Li$_{3}$Fe$_{3}$SbO$_{8}$ [C2/m] by PBE+U → E$_{form}$ -1.92 eV per atom
W$_{2}$SSe$_{3}$ [P$\bar{3}$m1], at a pressure of 1.5 GPa by PET-OMat-S+D3(BJ) (machine-learned potential) → average volume per atom 18.8 A^3/atom
WMoN$_{2}$ [P$\bar{3}$m1], biaxial ε$_{∥}$ = +2%, (0001) plane by GGA-PBE → ε$_{⊥}$ (normal to the (0001) plane) -1.215 %
BaSr$_{2}$Ti$_{3}$O$_{9}$ [Cmmm] by rigid-ion Morse (force field) → Hill shear modulus 92.18 GPa, Hill Young's modulus E$_{H}$ 233.5 GPa, ν$_{VRH}$ 0.266, longitudinal wave speed c$_{L}$ in a polycrystal 7.327 km/s, shear sound speed (polycrystalline) 4.135 km/s, θ$_{D}$ from elastic constants 592.9 K
Ba$_{2}$ZrTiO$_{6}$ [P4/mmm] by GGA-PBEsol → calculated smallest direct gap 2.345 eV
TiWSi$_{2}$ [Pmm2] by MS2 → D(E) averaged from about 0.2 eV below to about 0.2 eV above E$_{F}$ 0.381 states/eV per atom, mean Fermi velocity ⟨v$_{F}$⟩ 6.156 10⁵ m/s
2H-AlCuO$_{2}$, at a pressure of 3 GPa by LAK → calculated smallest direct gap 3.027 eV
ringwoodite (Mg$_{2}$SiO$_{4}$), shear strain of +3.6% between the [001] and [110] directions by GGA-PBE → ⟨d$_{NN}$⟩ 1.793 Å, minimum first-shell distance around Si 1.677 Å, maximum first-shell Si–neighbour separation r$_{max}$ 1.684 Å
Zr$_{5}$C$_{2}$N$_{3}$ [C2/m], shear strain of +1.8% between the [010] and [100] directions by GGA-PBE → calculated energy gap 0.00 eV
Cd5S3SeTe [R3m] by GGA-PBE → average volume per atom 28.8 A^3/atom
PbCdSSe [R3m], uniaxial strain ∥ [0001]: -2% by GGA-PBEsol → average volume per atom 23.7 A^3/atom
YLuCl$_{6}$ [C2], uniaxial strain ∥ [100]: +1% by DFT-LDA → calculated energy gap 4.46 eV
Li$_{2}$La$_{2}$Ti$_{3}$O$_{10}$ [I4/mmm], at a pressure of 16 GPa by GGA-PBE → calculated energy gap 1.80 eV [lab value: Li2La2Ti3O10 (I4/mmm) at ambient pressure: band gap = 3.64 eV (powder)]
ZnSiN2 [P21/c], -1% biaxial strain in the (001) plane by DFT-LDA → CBM effective mass 0.39 m0
CoPt2Ni [P3m1], +3% biaxial strain in the (0001) plane by GGA-PBEsol → D(E) averaged from about 0.2 eV below to about 0.2 eV above E$_{F}$ 1.169 states/eV per atom, mean Fermi velocity ⟨v$_{F}$⟩ 2.990 10⁵ m/s, spin polarisation near the Fermi level -63.37 %, maximum local spin moment 1.953 Bohr magnetons, strain energy per atom 29.56 meV atom⁻¹, average in-plane stress (tensile positive) 11.12 GPa
Sb$_{2}$S$_{3}$ [C2/m] by DFT-LDA → average volume per atom 22.9 A^3/atom [lab value: Sb2S3 (Pnma): volume = 24.25 Å³/atom (diffraction)]
Ge$_{2}$STe [Cm], uniaxial strain ∥ [100]: -2.4% by rev-vdW-DF2 (remark: doubtful) → directionally averaged hole effective mass (harmonic mean) 0.149 m0
ZnIr [Pm$\bar{3}$m] by DFT-LDA → B$_{0}$ 268 GPa
TiSiC$_{2}$ [Pmm2] by GGA-PBEsol → average volume per atom 11.1 A^3/atom
Ba$_{2}$CaTeO$_{6}$ [I4/m] by GGA-PBE → average volume per atom 15.3 A^3/atom
L10 AuPd by WC (remark: doubtful) → D(E) averaged from about 0.2 eV below to about 0.2 eV above E$_{F}$ 0.663 states/eV per atom, mean Fermi velocity ⟨v$_{F}$⟩ 5.154 10⁵ m/s
Sc5InAlN7 [Cm], -1.6% biaxial strain in the (001) plane by GGA-PBEsol → calculated smallest direct gap 0.949 eV
Mg$_{4}$SeTe$_{3}$ [P3m1], +1.5% biaxial strain in (0001), no Poisson relaxation by GGA-PBE → static k value 8.4
Ta3Al3C5 [P63/mmc], -1% uniaxial strain along [1-100] by GGA-PBEsol → D(E) averaged from about 0.4 eV below to about 0.4 eV above E$_{F}$ 0.255 states/eV per atom, strain energy per atom 1.403 meV atom⁻¹, axial stress under uniaxial loading (tensile positive) -3.704 GPa
MgZnO2 [P3m1] by GGA-PBEsol → average volume per atom 11.9 A^3/atom
W$_{2}$CoAl$_{5}$ [P4/mmm], uniaxial strain ∥ [100]: +0.5% by GGA-PBEsol → average volume per atom 14.3 A^3/atom
InGa$_{2}$P$_{3}$ [P3m1], +1.5% biaxial strain in (0001), no Poisson relaxation by GGA-PBEsol (remark: doubtful) → static k value 14.3
YLaCl$_{6}$ [P$\bar{6}$], biaxial ε$_{∥}$ = +2%, (0001) plane by PET-OMat-S+D3(BJ) (machine-learned potential) → strain energy per atom 2.216 meV atom⁻¹, average in-plane stress (tensile positive) 0.700 GPa
Sb$_{2}$Ge$_{3}$O$_{9}$, sheet by DFT-LDA → CBM effective mass 5.63 m0
Pb$_{2}$SnTiO$_{6}$ [P4mm], starting from the P4mm structure by LDA+U → average volume per atom 12.9 A^3/atom
Sn$_{4}$SiGe$_{3}$ [P3m1], +3% biaxial strain in (0001), no Poisson relaxation by DFT-LDA → D(E) averaged from about 0.2 eV below to about 0.2 eV above E$_{F}$ 0.087 states/eV per atom, strain energy per atom 19.41 meV atom⁻¹, average in-plane stress (tensile positive) 3.589 GPa
Hg$_{3}$S$_{2}$Se [C2] by MACE-MPA-0+D3(BJ) (machine-learned potential) → average volume per atom 24.8 A^3/atom